Simulation summary

In the lab, Ni2MnIn (Fm-3m) shows a saturation moment per atom of 1.1 μB (powder, ground-state spontaneous magnetisation). When L21 Ni$_{2}$MnIn is calculated with DFT-PBEsol, the magnetic moment is 1.03 μB per atom.

We ran PBEsol+U on trigonal Co1 Cu1 F6 Rh1 [P312] and found that its magnetic moment is 0.33 μB per atom.